Pd2CuSn [Fm-3m, cubic]
functional: RPA@r2SCAN
E_form: -0.49 eV per atom

Zr4HfCrN6 [C2/m, monoclinic]
functional: r²SCAN
net spin moment: 0.14 μ_B/atom

ordered Mg0.5Cd0.5Te [Cm, monoclinic], Cm atomic arrangement with 54% mixed pairs
functional: SevenNet-0+D3(BJ) (machine-learned potential)
E_form: -0.59 eV per atom

B4P3Bi [Amm2, orthorhombic]
functional: PBEsol
remark: without LO-TO splitting
ω_max(Γ): 797 cm-1

Ba2HfNbO6 [Fm-3m, cubic]
functional: HSE06
computed E_gap: 0.00 eV

InGa4P2As3 [Imm2, orthorhombic]
functional: PBEsol
V/N: 22.7 Å3/atom

YLuBi2 [P4/mmm, tetragonal]
functional: HSE06
min. optical phonon freq. at Γ (imag. as negative): 44.09 cm-1

Ta3Cr4 [I4/mmm, tetragonal]
functional: MACE-MPA-0 (machine-learned potential)
shear modulus (VRH average): 86.52 GPa
aggregate Young's modulus Y (VRH): 231.1 GPa
elastic stiffness coefficient c11: 430.7 GPa
elastic stiffness coefficient c12: 140.8 GPa
elastic stiffness coefficient c13: 144.0 GPa
elastic stiffness coefficient c33: 392.1 GPa

LaYFe2CSi2 [Cm, monoclinic], under uniaxial strain of -1.2% in the [010] direction
functional: HSE03
computed E_gap: 0.00 eV

TaRu2Al2Ge [I4/mmm, tetragonal]
functional: LDA
remark: doubtful: it includes the strain energy of another functional's geometry
E_form: -0.46 eV per atom

YCrPd6 [P4/mmm, tetragonal]
functional: N12
remark: not the ground state; doubtful: it includes the strain energy of another functional's geometry
E_form: -0.40 eV per atom

Pb4HgSe2Te3 [I4mm, tetragonal]
functional: HISS
computed E_gap: 0.00 eV

ordered Pd5Se0.5S3.5 [P1, triclinic], under uniaxial strain of -2% in the [010] direction
functional: r²SCAN
V/N: 17.0 Å3/atom

InAlB2P4 [P3m1, trigonal]
functional: RPA@r2SCAN
E_form: -0.13 eV per atom

Ti4CoNiAl5 [Pm, monoclinic], biaxially strained by -3% in the (010) plane
functional: LDA
electronic density of states near the Fermi level (within about 0.4 eV): 0.606 states/eV per atom

MnZn3Te2Se2 [Cmm2, orthorhombic]
functional: SevenNet-l3i5 (machine-learned potential)
remark: not the ground state
V/N: 26.8 Å3/atom

MgCu2SiSSe3 [Cm, monoclinic]
functional: PBEsol
remark: doubtful
static k value: 10.4

diaboleite (H4Pb2CuO4Cl2)
functional: r²SCAN
V/N: 14.6 Å3/atom
expt.: volume 14.63 Å³/atom (diffraction)

SrCu2O4 [I41/a, tetragonal]
functional: r²SCAN
E_form: -1.48 eV per atom

Zn3Pb5S8 [Pm, monoclinic]
functional: WC
computed E_gap: 0.93 eV

BaMnO3 [P-3m1, trigonal]
functional: HSE06
remark: not the ground state
net spin moment: 0.60 μ_B/atom

Ni2In-type MnNiSi, at p = 6 GPa
functional: PBEsol+DMFT
maximum PM-phase persistent d-shell moment: 2.071 Bohr magnetons
maximum instantaneous local moment of a d shell: 2.673 Bohr magnetons

MgTiCu4 [F-43m, cubic]
functional: r²SCAN
electronic density of states near the Fermi level (within about 0.2 eV): 0.522 states/eV per atom

FeCr2S4 [Fd-3m], -0.5% uniaxial strain along [001]
functional: PBEsol
net spin moment: 0.29 μ_B/atom
expt.: unstrained FeCr2S4 (spinel, Fd-3m): saturation moment per atom 0.214 μB